| Compound | Space group | System | observed | Theory | Remark | Result |
|---|---|---|---|---|---|---|
| orthorhombic ordered Ga0.2Al0.8Sb | Imm2, No. 44 | neutral Sb self-interstitial, 30-atom supercell, referenced to the pure elements | - | RPBE | doubtful: it includes the strain energy of another functional's geometry | formation energy 3.66 eV |
| (1 1 0) zincblende AlSb surface | - | t_film = 6.6 Å | electron affinity = 3.6 eV ((110) face, photoelectric threshold minus the band gap) | HSE06@PBE | - | CBM depth below vacuum 4.61 eV |
| (11-20) trigonal Al2 In1 P3 surface | P3m1, No. 156 | t_film = 7.9 Å | - | GGA-PBEsol | - | mean nearest-neighbor separation 2.370 Å; slab thickness d between the centres of the outermost atoms 6.763 Å; closest atom–atom distance 2.322 Å |
| (1 1 0) B2 CoFe surface | - | t_film = 12.1 Å | - | LDA | - | average DOS within approximately ±0.2 eV of the Fermi level 0.828 states/eV per atom; spin polarization around the Fermi energy -57.12 %; largest atomic spin magnetic moment 2.795 Bohr magnetons |
| CdZnO2 | P3m1 | (11-20) surface, 6.7 Å film | - | GGA-PBEsol | - | surface energy γ 0.76 J m-2 |
| tetragonal Ge2 Hf1 O8 Zr1 | I-4, No. 82 | - | - | GW (G0W0 from PBE) | - | computed Eg 5.76 eV |
| orthorhombic Mn3 Sn2 Ta1 V2 | Amm2, No. 38 | - | - | PET-OMat-S (machine-learned potential) | - | isotropic aggregate VS 2.475 km s⁻¹; Debye temperature from elastic constants 328.2 K |
| tetragonal Al3 Co1 | P4/mmm, No. 123 | Au incorporated on the Co sublattice, substituted fraction x = 1/8 | - | MACE-MPA-0 (machine-learned potential) | - | substitutional energy 0.78 eV |
| rhombohedral Mg1 O6 Zn5 | R3, No. 146 | neutral missing Zn atom (site 3 of 3), 24-atom supercell, referenced to the pure elements | - | GGA-PBEsol | - | formation energy 5.70 eV |
| trigonal Nb2 Se5 Te3 W2 | P3m1, No. 156 | neutral Te-on-Nb antisite (next to 3 Se and 3 Te), 36-atom supercell, referenced to the pure elements | - | PET-OMAD-S (machine-learned potential) | doubtful: it includes the strain energy of another functional's geometry | formation energy 3.43 eV |
| In2SeS | P3m1 | sheet, 3 layers | - | HSE06@PBE | - | computed minimum direct band gap 1.589 eV |
| Ti | P6/mmm | (10-10) surface, 10.6 Å film | Ti (P63/mmc): work function = 4.33 eV (approximate) | GGA-PBEsol | - | WF 3.56 eV |
| NaTlGa2Te4 | I422 | - | - | GGA-PBEsol | - | compression modulus 27 GPa |
| ThNiIn | P-62m | (10-10) surface, 6.3 Å film | - | r2SCAN+rVV10 | - | WF 3.09 eV |
| body-centered cubic Mo | - | neutral N interstitial, 32-atom supercell | - | GGA-PBEsol | - | max. displacement of host atoms 0.360 Å |
| rhombohedral ordered Ge2.5Si0.5N4 | R-3m, No. 166 | Ga incorporated on the Ge sublattice (4-fold site), substituted fraction x = 1/10 | - | GGA-PBEsol | - | substitutional energy 0.81 eV |
| (11-20) rhombohedral ordered Cd0.2Zn0.8S surface | R3m, No. 160 | t_film = 7.7 Å | - | PET-OMAD-S+D3(BJ) (machine-learned potential) | - | surface energy γ 0.69 J m-2 |
| (1 0 0) MnP-type NiSi surface | Pnma, No. 62 | t_film = 10.4 Å | - | GGA-PBE | - | average DOS within approximately ±0.2 eV of the Fermi level 0.401 states/eV per atom |
| (0 0 1) tetragonal F2 V1 surface | P42/mnm, No. 136 | t_film = 8.2 Å | - | PBE+U | - | largest atomic spin magnetic moment 2.670 Bohr magnetons |
| trigonal S7 Se1 Sn2 Zr2 | P3m1, No. 156 | In incorporated on the Sn sublattice (site 2 of 2), substituted fraction x = 1/6 | - | r2SCAN+D3(BJ) | - | lattice parameter along the a axis 3.679 Å; c lattice constant 23.81 Å; doped-site bond distance d_avg, averaged over the 6 nearest neighbours 2.619 Å; atomic volume change ΔΩ/Ω0 -0.213 % |
| trigonal Se1 Te1 Zr1 | P3m1, No. 156 | 2D sheet, 3-layer-thick film | - | LDA | doubtful | WF 5.14 eV |
| SnPtS2Se2 | P3m1 | Sb substituting for S (site 2 of 2), 1 in 8 | - | HSEsol | - | computed HOMO-LUMO energy gap ΔEHL 0.000 eV |
| (0 1 0) orthorhombic C1 Ge1 Si4 surface | Imm2, No. 44 | t_film = 3.6 Å | - | GGA-PBEsol | - | surface energy γ 0.99 J m-2 |
| tetragonal Ga2 Ta3 | P4/mbm, No. 127 | - | - | r²SCAN | - | average DOS within approximately ±0.4 eV of the Fermi level 0.325 states/eV per atom |
| rhombohedral ordered Sn0.25Si0.75 | R3, No. 146 | neutral missing Sn atom (site 3 of 3), 24-atom supercell | - | GGA-PBE | - | mean outward relaxation of the nearest neighbours around the defect -0.599 Å; max. displacement of host atoms 1.987 Å |
| monoclinic Cd2 Hg1 Mg2 S1 Se4 | Pm, No. 6 | - | - | GGA-PBE | doubtful: it includes the strain energy of another functional's geometry | E_mix (ref. Cd4HgSSe4 and Mg4HgSSe4, both R3m) 0.920 meV/atom |
| orthorhombic La2Ti2O7 | Cmc21, No. 36 | neutral F interstitial, 44-atom supercell | - | GGA-PBE | - | max. displacement of host atoms 0.870 Å |
| rhombohedral Ca1 Hf1 S3 | R32, No. 155 | - | - | PET-MAD-S 1.6+D3(BJ) (machine-learned potential) | - | stiffness matrix element C44 40.41 GPa; highest Γ-point phonon frequency of the simulation cell 375.6 cm⁻¹ |
| rhombohedral Ba2 Cl1 P1 | R-3m, No. 166 | - | - | SCAN | doubtful: it includes the strain energy of another functional's geometry | formation energy from the elements -1.96 eV atom⁻¹ |
| villiaumite (NaF) | - | - | shear modulus = 31.2 GPa (isotropic average of measured elastic constants), Young's modulus = 76 GPa, C11 = 96.3 GPa (300 K), C12 = 23.8 GPa, C44 = 28.8 GPa (rocksalt, low-temperature limit), Poisson's ratio = 0.236 (isotropic average of measured elastic constants) | MACE-MPA-0 (machine-learned potential) | - | shear modulus (VRH average) 27.95 GPa; aggregate Young's modulus Y (VRH) 67.52 GPa; stiffness matrix element C11 76.12 GPa; stiffness matrix element C12 19.68 GPa; stiffness matrix element C44 27.78 GPa; Voigt-Reuss-Hill Poisson ratio ν_VRH 0.208 |
| Cs2NaCl3 | P-3m1 | neutral Cl vacancy (3-fold site), 24-atom cell | - | GGA-PBE | doubtful: the moment doesn't fit the electron count, so bands are partly filled on this k-mesh | net spin magnetisation per cell 0.778 Bohr magnetons; largest atomic spin magnetic moment 0.112 Bohr magnetons |
| Ge1 Ni2 Y2 | - | (100)-oriented slab, around 8 Å in thickness, indices relative to the ordered structure's axes, outermost Ni exchanged for Cu | - | r²SCAN | - | WF 3.70 eV |